Computed values

## R8 Ge(11-20) (R-3, No. 148), d_slab = 11.1 Å, hydrogen termination
DFT (PBEsol) results
distance between the film's outermost nuclei other than H: 9.751 Å
shortest distance between two atoms other than H: 2.429 Å

## HfZr2N3 (Immm, No. 71), C(N) (site 1 of 2), 6.67% C doping
r2SCAN meta-GGA results
remark: doubtful: the k-mesh, or the interpolation on it, may be too coarse
density of states within about 0.4 eV of the Fermi level: 0.306 states/eV per atom

## Si6C5Ge (P1, No. 1), v(Si)^{0} (site 4 of 6), 36 atoms per supercell
DFT (PBEsol) results
mean outward shift of the defect site's first shell of neighbours: 0.214 Å
largest shift of a host atom: 1.226 Å

## SnSiGe2O8 (Immm, No. 71)
r2SCAN meta-GGA results
shear modulus (Hill average): 130.3 GPa
Young's modulus (Hill average): 331.1 GPa
energy of mixing from SnGeO4 and SiGeO4 in the Cmmm structure: 40.00 meV/atom

## YNbO4(100) (P2_1, No. 4), t_film = 5.1 Å
r2SCAN meta-GGA results
remark: doubtful
calculated smallest direct gap: 3.361 eV
experiment: bulk YNbO4 (C2/c): optical gap = 4.4 eV (luminescence excitation spectrum)

## half-Heusler ScNiSb, Sc(Ni)^{0}, 24 atoms per supercell
DFT (PBEsol) results
remark: doubtful
net spin moment of the cell: 0.371 μB
largest spin moment on one atom: 0.050 μB

## Sn2SSe (R-3m), Br substituting for Se, 1 in 7
SevenNet-0 (machine-learned potential) results
substitution energy: -0.4 eV

## C1b MnPtSb(110), t_film = 4.4 Å
DFT (PBE) results
surface energy: 1.0 J/m²

## NbVO5(010) (Cm, No. 8), t_film = 9.2 Å
MACE-MPA-0+D3(BJ) (machine-learned potential) results
surface energy: 0.8 J/m²

## K2H4PN (Pm), Rb substituting for K (14-fold site), 1 in 8
HSE06@PBE results
calculated widest gap near the Fermi level: 3.044 eV
calculated gap between filled and empty levels: 3.044 eV

## TaP4(101) (P4/mmm, No. 123), t_film = 8.1 Å
DFT (PBE) results
remark: doubtful: it includes the strain energy of another functional's geometry
surface energy: 0.8 J/m²

## RuNi (P4/mmm, No. 123)
PW91 results
density of states within about 0.2 eV of the Fermi level: 1.417 states/eV per atom

## Au (Fm-3m), neutral Au vacancy, 27-atom cell, from the pure elements
DFT (PBE) results
remark: doubtful
defect formation energy: 1.0 eV
experiment: Au (Fm-3m): vacancy formation energy = 0.92 eV (by differential dilatometry)

## CdO (Fm-3m), neutral Cd interstitial, 32-atom cell
HSE06 hybrid DFT results
calculated widest gap near the Fermi level: 0.273 eV
calculated gap between filled and empty levels: 0.000 eV
experiment: CdO (Fm-3m): optical gap = 2.29 eV (polycrystal, direct, Burstein-shifted, electron concentration 0.9 to 1.6e20 cm-3, photocurrent quantum yield spectra)

## Li5Sn2 (R-3m), (0001) surface, 6.6 Å film
r2SCAN meta-GGA results
work function: 2.8 eV

## Ga2AlNP2 (Imm2)
DFT (PBEsol) results
lowest optical phonon at the zone centre (negative if imaginary): 89.52 cm⁻¹